Calculated properties

A (101̄0)-oriented surface of CuIn₃La₃Pt₂ (P6̄2m, hexagonal) (slab thickness = 6.7 Å) was studied in HISS, where its work function equals 2.64 eV.
CrHf₂N₆Zr₃ (P3̄m1, trigonal) was studied in PBEsol+DMFT, where its maximum PM-phase persistent d-shell moment equals 2.269 μ_B and its largest instantaneous d-shell magnetic moment equals 2.654 μ_B.
Within DFT-PBEsol, FePt₅ (P6̄2m, hexagonal) is found to have a transverse wave speed cT in a polycrystalline solid of 2.000 km s⁻¹ and an elastic Debye temperature θD of 274.2 K.
The (010) surface of CsPdBr3 (C2/m) (21.4 Å film) was studied in DFT-HSE06, where its IP equals 7.11 eV.
A (111)-oriented surface of NiRh₃ (Pm3̄m, cubic) (slab thickness = 4.3 Å) was studied in DFT-HSE06, where its near-EF spin polarization equals -23.29 % and its largest local magnetic moment (spin contribution) equals 1.395 μ_B.
Within B1WC, the As_O defect (site 1 of 4) in Ag₂O₄SiZn (Pc, monoclinic) (1 in every 16 substituted) is found to have a calculated max. energy gap near EF of 0.892 eV, a calculated E_gap (HOMO-LUMO) of 0.892 eV, a net magnetic moment of the simulation cell (spin only) of 0.997 μ_B and a largest local magnetic moment (spin contribution) of 0.196 μ_B.
Within DFT-HSE06, the Ga_Mg defect in MgO₃Si perovskite (1 in every 8 substituted) is found to have a calculated max. energy gap near EF of 4.492 eV, a calculated E_gap (HOMO-LUMO) of 1.566 eV, a net magnetic moment of the simulation cell (spin only) of 1 μ_B and a largest local magnetic moment (spin contribution) of 0.305 μ_B. When undoped MgO3Si (enstatite, Pbca) is measured, the band gap is 8.8 eV (300 K, normal-incidence specular reflectance).
Within PET-MAD-S 1.6 (machine-learned potential), Pt2AgB (R3m) is found to have a lowest zone-centre optic mode frequency (negative when imaginary) of 54.78 cm^-1.
Within r²SCAN+rVV10, AlMn₂Si (I4/mmm, tetragonal) is found to have a N(E) within ~0.2 eV of EF of 0.418 states/eV per atom, a mean Fermi velocity ⟨vF⟩ of 4.965 10⁵ m/s, a near-EF spin polarization of -33.40 % and a largest local magnetic moment (spin contribution) of 2.515 μ_B.
The V_C× defect (next to 4 Sc and 2 Ta) in C₂ScTa (Pmmn, orthorhombic) (32-atom supercell) was studied in DFT-r2SCAN, where its average outward breathing displacement of the defect's nearest neighbours equals 0.077 angstrom and its maximum host-atom displacement equals 0.141 angstrom.
A (101̄0)-oriented surface of Co₅W (P6̄2m, hexagonal) (slab thickness = 15.1 Å) was studied in DFT-PBEsol, where its mean NN distance equals 2.431 angstrom, its film thickness measured between the outermost atomic centers equals 13.76 angstrom and its closest atom–atom distance equals 2.370 angstrom.
The Sc_Fe defect in ferrite (Fe) (1 in every 32 substituted) was studied in DFT-r2SCAN, where its N(E) within ~0.4 eV of EF equals 0.790 states/eV per atom, its near-EF spin polarization equals -65.54 %, its net magnetic moment of the simulation cell (spin only) equals 80.47 μ_B and its largest local magnetic moment (spin contribution) equals 2.728 μ_B.
Within DFT (LDA), the V_Sr× defect (18-fold site) in Pt₅SbSr (P1̄, triclinic) (42-atom supercell) is found to have a N(E) within ~0.4 eV of EF of 0.645 states/eV per atom.
The (100) surface of Pd8Cu2In (C2/m) (19.8 Å film) was studied in SOGGA (remark: doubtful: it includes the strain energy of another functional's geometry), where its surface energy σ equals 2.02 J/m2.
Within PET-OMat-S (machine-learned potential), Ag₃Ca₃PSb₂ (P6̄2m, hexagonal) is found to have a polycrystalline shear modulus in the Voigt-Reuss-Hill approximation of 31.70 GPa, a modulus of elasticity (Hill average) of 78.78 GPa, a c11 of 97.83 GPa, a c12 of 31.36 GPa, a c13 of 29.06 GPa and a c33 of 85.80 GPa.
Within DFT-PBEsol, laurite (RuS₂) is found to have a calculated smallest direct gap of 0.760 eV. In experiments on RuS2 (Pa-3), the smallest direct gap is 1.85 eV.
A (112̄0)-oriented surface of AlC₂Mn₄Sn (P6̄m2, hexagonal) (slab thickness = 5.9 Å) was studied in HISS (remark: not the ground state; doubtful), where its work function equals 4.27 eV.
The (100) surface of YRuZn2 (I4/mmm) (8.0 Å film) was studied in DFT (LDA), where its N(E) within ~0.2 eV of EF equals 0.685 states/eV per atom.
Within DFT (LDA), IrRu₂W (Cmcm, orthorhombic) is found to have a N(E) within ~0.4 eV of EF of 0.661 states/eV per atom.
A (010)-oriented surface of LaO₄Sr (Cm, monoclinic) (slab thickness = 4.1 Å) was studied in DFT-r2SCAN, where its mean NN distance equals 1.947 angstrom, its film thickness measured between the outermost atomic centers equals 2.130 angstrom and its closest atom–atom distance equals 1.360 angstrom.
Within HISS, the (11-20) surface of HNiOCl (P63mc) (6.6 Å film) is found to have a largest local magnetic moment (spin contribution) of 1.751 μ_B.
Within r²SCAN+rVV10, the Li_S× defect in Li₂O₄S (Cmcm, orthorhombic) (42-atom supercell, referenced to the pure elements) (remark: doubtful: it includes the strain energy of another functional's geometry) is found to have an E_form of 10.47 eV.
Within DFT-PBEsol, O₄TiW (Pmc2₁, orthorhombic) is found to have a N(E) within ~0.4 eV of EF of 0.460 states/eV per atom, a polycrystalline shear modulus in the Voigt-Reuss-Hill approximation of 30.04 GPa, a modulus of elasticity (Hill average) of 71.89 GPa, a ν_VRH of 0.197, a polycrystalline longitudinal sound velocity of 3.990 km s⁻¹ and a transverse wave speed cT in a polycrystalline solid of 2.452 km s⁻¹.
Within DFT-PBEsol, a (001)-oriented surface of Mg₂PdY (Cmcm, orthorhombic) (slab thickness = 16.5 Å) is found to have a work function of 3.28 eV.
CuAg3In4Te8 (R3m) was studied in PET-MAD-S 1.6 (machine-learned potential), where its cell volume per atom equals 33.0 A^3/atom.
RhPtNiAl3 (P4mm) was studied in DFT-PBEsol, where its N(E) within ~0.4 eV of EF equals 0.394 states/eV per atom.
A (010)-oriented surface of MgTe (Pmmn, orthorhombic) (slab thickness = 14.0 Å) was studied in DFT (LDA) (remark: doubtful: it includes the strain energy of another functional's geometry), where its surface energy σ equals 0.31 J/m2.
CoCrTi₂ (P4/mmm, tetragonal) was studied in MACE-MPA-0 (machine-learned potential), where its cell volume per atom equals 13.4 A^3/atom.
A (100) film of AgCu4Al2 (about 8 Å thick (on the ordered crystal's own axes), with Ni for the outermost Ag) was studied in DFT-HSE06, where its work function equals 4.13 eV.
Within DFT-r2SCAN, alpha-MoNiO₄ is found to have a largest local magnetic moment (spin contribution) of 1.659 μ_B. Experimentally, it has an ordered moment of 1.45 μB (for Ni, 1.5 K, neutron powder diffraction).
The (100) surface of Nb2NiGe2 (C2/m) (8.6 Å film) was studied in DFT-r2SCAN, where its N(E) within ~0.2 eV of EF equals 0.569 states/eV per atom.
The V_Zr× defect in Al₃MnSi₂Zr₃ (P6̄2m, hexagonal) (27-atom supercell, referenced to the pure elements) was studied in DFT-HSE06 (remark: doubtful: it includes the strain energy of another functional's geometry), where its E_form equals 0.62 eV.